Computed values

PbGe7 (space group P3m1) was studied in DFT (LDA), where its calculated band gap equals 0.00 eV.
LaH2Cl (space group P6/mmm) was studied in DFT-PBEsol, where its elastic stiffness coefficient c11 equals 100.4 GPa, its elastic stiffness coefficient c12 equals 31.02 GPa, its elastic stiffness coefficient c13 equals 4.50 GPa, its elastic stiffness coefficient c33 equals 204.2 GPa and its elastic stiffness coefficient c44 equals -3.22 GPa.
AlB2N3 (space group Fmm2) (at 2 gigapascals) was studied in r²SCAN+rVV10, where its lowest optical-branch frequency at the BZ center (negative for an imaginary mode) equals -98.76 1/cm.
Mo3Fe3AlGe (space group Pm) (under biaxial strain of +1.6% in the (010) plane) was studied in SCAN, where its magnetic moment per atom equals 0.88 Bohr magnetons per atom.
ordered Si0.25Ge0.75 (space group P-4m2) (under biaxial strain of -1% in the (001) plane) was studied in Tersoff (force field), where its strain energy equals 2.153 meV atom⁻¹ and its average in-plane normal stress (+ tensile, − compressive) equals -1.586 GPa.
Within DFT-PBE, filled skutterudite LaRu4P12 (-1.5% biaxial strain parallel to (001), zero out-of-plane strain) is found to have a calculated band gap of 0.00 eV. Experimentally, unstrained LaRu4P12 (Im-3) has a band gap of 0 eV (a metal, no gap).
TiTaW6 (space group Pmmm) was studied in SCAN (remark: doubtful: it includes the strain energy of another functional's geometry), where its formation enthalpy equals -0.07 eV per atom.
Within DFT-PBE, hexagonal WC (space group P-6m2) is found to have a volumetric mass density of 15.47 g/cm3, a mean nearest-neighbour distance of 2.207 Å, an a of 2.920 Å, a cell length c of 2.847 Å and a W-site bond length averaged over the 6 nearest neighbours of 2.207 Å. In the lab, it shows a density of 15.63 g/cm³ (given as specific gravity) and a = 2.906, c = 2.837 Å (hexagonal WC, ceramic, X-ray diffraction).